First-principles data

GGA-PBEsol predicts that cubic FeIr2Zn (No. 225) (remark: without LO-TO splitting) has a highest phonon wavenumber at q = 0 (without LO–TO splitting) of 229 cm-1.
PET-OMat-S (machine-learned potential) gives η′-Cu6Sn5 a formation energy per atom of -0.04 eV/atom. Experimentally, it has a formation enthalpy of -77.4 kJ/mol (η', 298 K).
HSE06+D3 gives orthorhombic Br2I2Ti (No. 65) a computed bandgap of 1.28 eV.
HSE gives Na2MgSnS4 (I-42m) an electron effective mass m* of 0.29 mₑ.
r²SCAN gives monoclinic AgHSe (No. 9) (remark: doubtful: it relaxed to a cell whose proportions differ from the given one's by over 8%) a computed direct gap Eg,dir of 0.738 eV.
HSE predicts that monoclinic HgPb3Se6Sn2 (No. 12) has an atomic volume of 28.1 Å3/atom.
PET-OMat-S+D3(BJ) (machine-learned potential) predicts that rhombohedral selenium (No. 148) (remark: doubtful: it relaxed to a cell whose proportions differ from the given one's by over 8%) has an atomic volume of 25.9 Å3/atom. Experimentally, it has a volume of 27.51 Å³/atom (diffraction).
LDA predicts that sudovikovite (platinum diselenide) (sheared by +2.25% between the [1-100] and [11-20] axes) has an electronic DOS in a window of about ±0.2 eV centered on the Fermi energy of 0.281 states/eV per atom, an average vF of 4.501 10⁵ m/s, a strain energy per atom of 1.908 meV/atom and a shear stress σs of 1.355 GPa.
r²SCAN gives Ta3Mo5 (Imm2) a length of lattice vector a of 3.201 angstrom, a b of 4.517 angstrom, a c lattice constant of 18.14 angstrom, a ρ of 12.95 g/cm3, a mean nearest-neighbor separation of 2.735 angstrom and a shortest Ta nearest-neighbour distance of 2.720 angstrom.
r²SCAN gives tetragonal F2H4LuSc (No. 139) a formation energy per atom of -1.63 eV/atom.
MEAM (force field) gives trigonal Fe7Ni2 (No. 164) ((0001) biaxial strain, ε = +2.4%) an atomic volume of 12.1 Å3/atom.
r²SCAN gives rhombohedral AuInSTe (No. 160) a ρ of 6.643 g/cm3, a length of lattice vector a of 4.434 angstrom and an average Au-site bond length (4 nearest neighbors) of 2.675 angstrom.
r²SCAN predicts that monoclinic N2OTi3 (No. 12) has an electronic DOS in a window of about ±0.4 eV centered on the Fermi energy of 0.431 states/eV per atom, a G_Hill of 155.1 GPa, an isotropic Young's modulus in the Voigt–Reuss–Hill (VRH) scheme of 389.4 GPa, a ν (Hill average) of 0.255, an isotropic aggregate VP of 9.345 km/s and a polycrystalline transverse sound velocity of 5.360 km/s.
GGA-PBEsol predicts that tetragonal CrFePt6 (No. 123) ((110) biaxial strain, ε = +1.6%) has an electronic DOS in a window of about ±0.2 eV centered on the Fermi energy of 1.255 states/eV per atom, a spin polarization P close to the Fermi level of 28.06 %, a maximum atom-resolved spin moment of 3.260 Bohr magnetons, a strain energy per atom of 6.882 meV/atom and a ⟨σ∥⟩ (tension positive) of 4.694 GPa.
SOGGA predicts that trigonal GaHSiSr (No. 156) ((10-10) biaxial strain, ε = -1.2%) (remark: doubtful: the gap is so narrow that the bands may be crossed or inverted) has a computed direct gap Eg,dir of 1.070 eV.
r²SCAN predicts that orthorhombic MoTiV2 (No. 71) has an atomic volume of 14.7 Å3/atom.